DFT results

calcium oxide CaO2 [Cmcm], biaxial ε_∥ = +3%, (001) plane; DFT (PBEsol); lowest zone-center optical phonon frequency (negative if imaginary) 57.24 cm-1
full-Heusler TiRu2Ge; DFT (PBEsol); cell volume per atom 13.6 Å3/atom
gold aluminum sulfide AuAlS2 [R-3m]; r²SCAN+D3(BJ); reciprocal of the direction-averaged inverse hole effective mass 0.617 m0
RbVOBrCl3 [P1]; DFT (PBEsol) (remark: doubtful); average electron effective mass 3.00 m0
lanthanum nickel copper silicide LaNiCuSi2 [I-4m2]; TM; cell volume per atom 16.2 Å3/atom
Y2Se3 [C2/m]; r2SCAN meta-GGA; calculated bandgap energy 1.64 eV
Hf3Ta5V4 intermetallic [I4mm]; rVV10 (remark: doubtful: it includes the strain energy of another functional's geometry); E_f 0.10 eV/atom
TaRhPt2 intermetallic [P4/mmm]; r2SCAN meta-GGA; DOS within ~0.2 eV of E_F 0.236 states/eV per atom; mean carrier speed at the Fermi energy 3.814 10⁵ m/s; VRH shear modulus G 137.1 GPa; E_Hill 355.2 GPa; C11 427.5 GPa; C12 222.9 GPa
Zr3Se2Te4 [P-3m1]; optB88-vdW; E_f -1.16 eV/atom
BaGa4Al3 intermetallic [P4/mmm]; DFT (PBEsol); resistivity ρ at 300 K 15.9 μΩ·cm
ScAlO3 [R3c]; r2SCAN meta-GGA; reciprocal of the direction-averaged inverse hole effective mass 1.140 m0; maximum phonon frequency at Γ (simulation cell) 719.4 cm-1
ZrMoPt4 intermetallic [Pmmm]; DFT (PBEsol); cell volume per atom 15.7 Å3/atom
In4SnSb [P4/mmm]; r2SCAN meta-GGA; density ρ 7.171 g/cm^3; nearest-neighbor distance averaged over all atoms 3.274 Å; length of lattice vector a 4.025 Å; length of lattice vector c 10.00 Å; mean bond length between the In site and its 10 nearest neighbours 3.308 Å
molybdenum titanium nitride MoTi3N4 [Pmmm]; PBEsol+SOC (remark: doubtful: it includes the strain energy of another functional's geometry); E_f -1.55 eV/atom
LaCo2SiGe [I4mm]; MS-PBEl; DOS within ~0.4 eV of E_F 0.648 states/eV per atom
HfTaNbRu3 [P4mm]; DFT (PBEsol); bulk modulus 241 GPa
cesium rubidium sulfide Cs3Rb5S4 [Pm]; DFT-LDA; E_f -1.15 eV/atom
TiMo7 intermetallic [P4/mmm], biaxial ε_∥ = -3%, (001) plane; DFT (PBEsol); lowest zone-center optical phonon frequency (negative if imaginary) 159.7 cm-1
BaCa2I5Br [Cm]; DFT (PBEsol); E_f -1.92 eV/atom
scandium tantalum oxide ScTaO4 [I41md]; DFT (PBEsol); bulk modulus 208 GPa
MoAl4 intermetallic [I4/m], at the lattice parameters of CoAl4; DFT (PBEsol); calculated bandgap energy 0.00 eV
aluminum antimonide AlSb [F-43m], biaxial ε_∥ = -1%, (111) plane; DFT (PBEsol); cell volume per atom 28.7 Å3/atom [measured: unstrained AlSb (F-43m): volume = 28.86 Å³/atom (diffraction)]
barium strontium tin sulfide BaSrSnS4 [Ama2]; MACE-MPA-0 (machine-learned potential); bulk modulus 28 GPa
CaOCl [C2/m]; r2SCAN meta-GGA (remark: without LO-TO splitting); highest phonon wavenumber at q = 0 (without LO–TO splitting) 842 cm-1